First-principles data

Ba4Zr3TiO12 (Im-3m, no. 229) by rigid-ion Morse (force field) → volume 14.3 Å³ per atom
Ge8S4Te3Se (Cm, no. 8) by rev-vdW-DF2 → volume 24.1 Å³ per atom
Hf3Ge2 (P4/mbm, no. 127) by PBE → volume 19.1 Å³ per atom
Cd4HgSTe4 (Imm2) by PET-MAD-S 1.6 (machine-learned potential) → volume 33.1 Å³ per atom
CoPtNi6Si8 (Pm) by PBEsol → volume 12.2 Å³ per atom
WMoSi4 (Imma) by SevenNet-0 (machine-learned potential) → volume 13.7 Å³ per atom
NbSn3S8 (P-3m1, no. 164) by vdW-DF-C09 → volume 21.9 Å³ per atom
Fe (Fm-3m, no. 225) by r²SCAN (remark: doubtful) → volume 9.9 Å³ per atom [expt.: Fe (Im-3m): volume = 11.70 Å³/atom (8 K, diffraction)]
ordered Al0.5Ga0.5P (P-4m2, no. 115) by PBE → volume 20.9 Å³ per atom
fluorite-type LaH2 (Fm-3m) by r²SCAN+D4 → volume 14.9 Å³ per atom [expt.: volume = 15.00 Å³/atom (diffraction)]
ordered Sc0.6In0.4N (Immm, no. 71) by PET-OMat-S (machine-learned potential) → volume 12.1 Å³ per atom
ordered InAs0.5P0.5 (P-4m2, no. 115) by PBE+D3(BJ) → volume 26.9 Å³ per atom
TiSiO4 (Cmmm) by SevenNet-0+D3(BJ) (machine-learned potential) → volume 9.2 Å³ per atom
BaSi2 (I41/amd, no. 141) by PET-MAD-S 1.6 (machine-learned potential) → volume 25.9 Å³ per atom [expt.: BaSi2 (P-3m1): volume = 25.20 Å³/atom (diffraction)]
Na4MgTe2Cl2 (I4/mmm, no. 139) by LDA → volume 24.3 Å³ per atom
HfNiSi (F-43m) by PBE → volume 16.1 Å³ per atom
ordered W0.5Mo0.5 (Cmmm, no. 65) by PBE → volume 15.9 Å³ per atom
rhombohedral Bi (R-3m, no. 166) by PBEsol → volume 34.4 Å³ per atom [expt.: volume = 35.07 Å³/atom (78 K, diffraction)]
3C-SiC by PBE+D2 → volume 10.3 Å³ per atom [expt.: volume = 10.35 Å³/atom (diffraction)]
Zr3Ti3NiAl2 (Amm2, no. 38) by SevenNet-0 (machine-learned potential) → volume 18.4 Å³ per atom
ordered Hf0.5Ti0.5O2 (C2/m, no. 12) by MACE-MPA-0 (machine-learned potential) → volume 13.6 Å³ per atom
PbMg2Br6 (Cm) by PET-OMat-S+D3(BJ) (machine-learned potential) → volume 28.9 Å³ per atom
Sb2Se2Te (R-3m, no. 166) by SevenNet-l3i5+D3(BJ) (machine-learned potential) → volume 27.6 Å³ per atom [expt.: Sb2Se2Te (R3m): volume = 28.79 Å³/atom (diffraction)]
C54 TiGe2 (Fddd, no. 70) by PET-MAD-S 1.6 (machine-learned potential) → volume 15.9 Å³ per atom [expt.: volume = 15.97 Å³/atom (diffraction)]
Fe2P-type Ni2P by PBEsol → volume 10.8 Å³ per atom [expt.: volume = 11.17 Å³/atom (diffraction)]
NaCl-type CdSe by PBEsol → volume 22.4 Å³ per atom [expt.: CdSe (P63mc): volume = 28.05 Å³/atom (diffraction)]
AlIn3 (Pm-3m) by r²SCAN → volume 24.0 Å³ per atom
scheelite-type AgTcO4 by r²SCAN → volume 13.5 Å³ per atom [expt.: volume = 13.84 Å³/atom (100 K, diffraction)]
AgAlS2 (P3m1) by PET-MAD-S 1.6 (machine-learned potential) → volume 18.4 Å³ per atom [expt.: volume = 18.14 Å³/atom (diffraction)]
Si3As4 (P-43m, no. 215) by PBE → volume 22.1 Å³ per atom
HfTa2Nb2C5 (Imm2, no. 44) by PW91 → volume 11.5 Å³ per atom
In4Sb2AsP (P-42m) by PBE → volume 31.8 Å³ per atom